Computed values

PET-OMat-S (machine-learned potential) gives Ti<sub>3</sub>NbCu<sub>2</sub> in P4/mmm, no. 123 (remark: without LO-TO splitting) an ω<sub>max</sub>(Γ) of 247 cm⁻¹.

r2SCAN meta-GGA predicts that Zr3Pt2NiSi3 in Imm2 (on the lattice of Ti3Pt2NiSi3) has a hole effective mass (harmonic mean over directions) of 1.131 m₀.

LAK predicts that Ti<sub>3</sub>Ru<sub>4</sub>Ni<sub>2</sub>Al<sub>3</sub> in P-3m1, no. 164 (P-3m1 order with 67% unlike pairs) has a density of electronic states g(E) within roughly 0.4 eV on either side of the Fermi level of 0.476 states/eV per atom.

RPA@r2SCAN gives LaAg<sub>2</sub>Si<sub>2</sub> in I4/mmm, no. 139 an E<sub>f</sub> of -0.4 eV/atom.

HSE06 hybrid DFT gives LaLuSe<sub>3</sub> in Pnma, no. 62 a calculated minimum direct band gap of 2.935 eV.

r2SCAN meta-GGA gives ZrNb<sub>3</sub>Si<sub>2</sub> in Fmm2, no. 42 (+2% biaxial strain in the (010) plane, other dimensions held) a density of electronic states g(E) within roughly 0.2 eV on either side of the Fermi level of 0.651 states/eV per atom, a ΔE vs. the undeformed cell of 16.32 meV/atom and a mean in-plane stress σ<sub>∥</sub> (positive = tensile) of 7.758 GPa.

GGA-PBEsol gives LiSnCl<sub>3</sub> in Pm, no. 6 a bulk modulus B<sub>0</sub> of 13 GPa.

EAM (force field) predicts that Co3Pd2 in P4/mmm has a bulk modulus B<sub>0</sub> of 188 GPa.

GW (G0W0@r2SCAN) gives Hg<sub>3</sub>Zn<sub>4</sub>Te<sub>7</sub> in R3m, no. 160 (R3m order with 14% unlike pairs) a calculated minimum direct band gap of 0.643 eV.

Measurements on ZnTe (F-43m) find a band gap of 2.26 eV (bulk). Measurements on ZnTe (phase not stated) find a hole mass of 0.6 m_e (300 K, zincblende and wurtzite not distinguished). HSE06+D3(BJ) gives ZnTe in R-3m, no. 166 a calculated minimum direct band gap of 1.522 eV and a hole effective mass (harmonic mean over directions) of 0.292 m₀.

DFT-LDA predicts that LuYMg6 in P4/mmm (remark: doubtful) has a density of electronic states g(E) within roughly 0.2 eV on either side of the Fermi level of 0.897 states/eV per atom.

In experiments on UAsS (P4/nmm), the saturation moment per atom is 0.39 μB (4.2 K, spontaneous moment from easy-axis magnetisation). GGA-PBEsol predicts that UAsS in P4/nmm, no. 129 has a net spin moment of 0.7 μB/atom.

HSE06 hybrid DFT predicts that KGaPbS<sub>4</sub> in I-4, no. 82 (on the lattice of KGaSnS4) has an electron band mass of 0.69 m₀.

B3PW91 predicts that B<sub>4</sub>PAsSb<sub>2</sub> in Amm2, no. 38 (at 1 GPa) has a calculated minimum direct band gap of 1.802 eV.

As measured, unstrained PbNb2O6 (changbaiite, R3m) has a refractive index of 2.485 (at 589 nm, in the basal plane). GGA-PBEsol gives PbNb<sub>2</sub>O<sub>6</sub> in Pmma, no. 51 (on the lattice of BaNb2O6) an absorption edge at α = 10 μm⁻¹ of 2.846 eV, a reflectivity R(λ = 589 nm) of 23.80 %, a n(589 nm) of 2.905, a k (589 nm) of 0.000, a n(193 nm) of 1.482 and a k (193 nm) of 1.417.

r2SCAN+D3(BJ) predicts that Ti<sub>3</sub>S<sub>5</sub>Te in P31m, no. 157 has an E<sub>f</sub> of -1.4 eV/atom.

HSE06+D3(BJ) gives C6H2F4 in P21/c (remark: doubtful) a hole effective mass (harmonic mean over directions) of 2.744 m₀.

Experimentally, unstrained Ca3V2O8 (R3c) has an optical gap of 3.55 eV (powder, UV-vis diffuse reflectance onset). GW (G0W0@r2SCAN) gives Ca<sub>3</sub>V<sub>2</sub>O<sub>8</sub> in C2/m, no. 12 (-1.5% uniaxial strain along [010]) a calculated bandgap of 5.8 eV.

GGA-PBEsol predicts that Rb<sub>8</sub>AgAuBr<sub>6</sub> in Immm, no. 71 has a cell volume per atom of 41 Å^3/atom.

BEEF-vdW gives SrZn<sub>2</sub>Ga<sub>2</sub> in P4/nmm, no. 129 a density of electronic states g(E) within roughly 0.2 eV on either side of the Fermi level of 0.348 states/eV per atom.

WC gives Ga2AlP3 in Cm (+2% biaxial strain in the (010) plane) an electron band mass of 0.28 m₀.

HSE06 hybrid DFT predicts that RuAgCo<sub>2</sub>Al<sub>4</sub> in I4/mmm, no. 139 has a bulk modulus B<sub>0</sub> of 181 GPa.

SCAN+rVV10 predicts that InGaWO<sub>6</sub> in P-31c, no. 163 (-1% uniaxial strain along [0001]) has a calculated bandgap of 3.1 eV.

MACE-MPA-0 (machine-learned potential) predicts that Sn<sub>5</sub>HgSe<sub>6</sub> in C2/m, no. 12 has a lowest zone-center optical phonon frequency (negative if imaginary) of 27.03 cm⁻¹.